monoclinic GaTe [C2/m], +4.5% uniaxial strain along [010]
functional: PET-OMat-S+D3(BJ) (machine-learned potential)
remark: without LO-TO splitting
maximum zone-center phonon frequency (no LO-TO splitting): 273 1/cm
experimental value: unstrained GaTe (monoclinic layered, C2/m): highest zone-centre phonon = 283 cm⁻¹ (single crystal, 300 K, micro-Raman)

ScCo2Sn [Fm-3m], +3% biaxial strain in the (001) plane, other dimensions held
functional: PET-OMat-S (machine-learned potential)
remark: without LO-TO splitting
maximum zone-center phonon frequency (no LO-TO splitting): 244 1/cm